{"compound": "(100) tetragonal CaPd2GaGe surface", "space_group": "P4/nmm", "system": "4.2 Å thin film", "method": "vdW-DF-cx", "work function [eV]": 3.50}
{"compound": "Hf2Ni2Zn3", "space_group": "C2/m", "system": "(100) surface, 8.2 Å film", "method": "TASK", "work function [eV]": 3.37}
{"compound": "(001) tetragonal Mg2Sc2Zr surface", "space_group": "I4/mmm", "system": "11.0 Å thin film", "method": "r²SCAN", "work function [eV]": 3.08}
{"compound": "Fe4Al3", "system": "(001) film, about 10 Å thick ({100} on the underlying cubic axes), with Si for the outermost Al", "method": "r²SCAN", "work function [eV]": 4.53}
{"compound": "(100) tetragonal YMnVSi2 surface", "space_group": "I-4m2", "system": "3.8 Å thin film", "method": "GGA-PBEsol", "remark": "doubtful", "work function [eV]": 3.94}
{"compound": "(11-20) rhombohedral TaVCrC2 surface", "space_group": "R3m", "system": "4.5 Å thin film", "method": "HSE", "work function [eV]": 3.79}
{"compound": "(0001) trigonal Te surface", "space_group": "P3_121", "system": "4.0 Å thin film", "method": "GGA-PBEsol", "remark": "doubtful", "work function [eV]": 4.06, "observed": "Te (P3121): work function 4.7 eV (contact potential)"}
{"compound": "Ta3WMn2", "system": "(101) thin film, thickness ≈ 12 Å, indexed as {310} in the underlying cubic cell, Co substituted for the outermost Mn", "method": "HSE", "remark": "doubtful: a missing or small moment may come from starting with too little spin, or none", "work function [eV]": 4.16}
{"compound": "MgRhZn", "system": "(001) film, about 14 Å thick (on the ordered crystal's own axes), with Ag for the outermost Mg", "method": "mBEEF", "work function [eV]": 4.84}
{"compound": "(101) tetragonal Ta4NbW5 surface", "space_group": "P4/mmm", "system": "9.4 Å thin film", "method": "r²SCAN", "work function [eV]": 3.96}
{"compound": "(11-20) hexagonal IrPd5 surface", "space_group": "P-6m2", "system": "8.2 Å thin film", "method": "GGA-PBEsol", "work function [eV]": 4.96}
{"compound": "(110) cubic MoCo2Al surface", "space_group": "Fm-3m", "system": "10.3 Å thin film", "method": "GGA-PBEsol", "work function [eV]": 4.77}
{"compound": "(10-10) hexagonal Ag5Se surface", "space_group": "P-62m", "system": "4.4 Å thin film", "method": "rMS-RPBEl", "remark": "doubtful", "work function [eV]": 4.04}
{"compound": "(100) orthorhombic VPd2 surface", "space_group": "Immm", "system": "6.7 Å thin film", "method": "r²SCAN", "remark": "doubtful", "work function [eV]": 4.28}
{"compound": "TiW2NbO8", "system": "(010) thin film, roughly 10 angstroms thick, using the ordered phase's crystallographic axes", "method": "r²SCAN", "work function [eV]": 5.06}
{"compound": "(110) monoclinic Li8Pb3 surface", "space_group": "C2/m", "system": "8.1 Å thin film", "method": "HISS", "work function [eV]": 3.80}
{"compound": "(101) tetragonal Ti4TaRu5 surface", "space_group": "P4/mmm", "system": "12.0 Å thin film", "method": "r2SCAN+SOC", "work function [eV]": 3.70}
{"compound": "(0001) rhombohedral TaW2Mo2 surface", "space_group": "R-3m", "system": "9.1 Å thin film", "method": "r2SCAN+SOC", "work function [eV]": 4.07}
{"compound": "(100) tetragonal Mn3Fe4 surface", "space_group": "I4mm", "system": "4.9 Å thin film", "method": "r²SCAN", "remark": "doubtful", "work function [eV]": 3.99}
{"compound": "HfNb2Te6", "space_group": "C2/m", "system": "sheet, 2 layers", "method": "vdW-DF3-opt1", "work function [eV]": 5.03}
{"compound": "(100) orthorhombic CrRh surface", "space_group": "Cmmm", "system": "5.7 Å thin film", "method": "GGA-PBEsol", "work function [eV]": 4.78}
{"compound": "Sc3ZnAl2", "space_group": "P4/mmm", "system": "(110) surface, 7.0 Å film", "method": "HSE", "remark": "doubtful: the cells may differ in a second way, such as a distortion that only some of them made, so their differences needn't come from the stated change", "work function [eV]": 4.02}
{"compound": "FeSi2", "space_group": "P4/mmm", "system": "(110) surface, 11.4 Å film", "method": "HISS", "work function [eV]": 4.90, "observed": "FeSi2 (Cmce): work function 4.7 eV (film, ultraviolet photoelectron spectroscopy)"}
{"compound": "(100) tetragonal LaPdGe2Si surface", "space_group": "I4mm", "system": "8.9 Å thin film", "method": "HSE12s", "work function [eV]": 3.75}